Calculated properties

Q: What does DFT-PBEsol give for ordered Sc0.5Ga0.5N (space group P3m1) (at the lattice parameters of ScAlN2) (remark: without LO-TO splitting)?
A: The ω_max(Γ) is 641 cm-1.

Task: estimate the DFT (LDA) result for LiH (space group Fm-3m) (+1.5% uniaxial strain along [110]) (remark: without LO-TO splitting).
Answer: ω_max(Γ) 686 cm-1
When unstrained LiH (Fm-3m) is measured, the highest zone-centre phonon is 592.4 cm⁻¹.

Task: estimate the MACE-MPA-0 (machine-learned potential) result for AuO2 (space group Fm-3m) (remark: without LO-TO splitting).
Answer: ω_max(Γ) 389 cm-1

Q: What does DFT-PBEsol give for Al2GaN3 (space group P3m1) (under biaxial strain of -1% in the (11-20) plane) (remark: without LO-TO splitting)?
A: The ω_max(Γ) is 789 cm-1.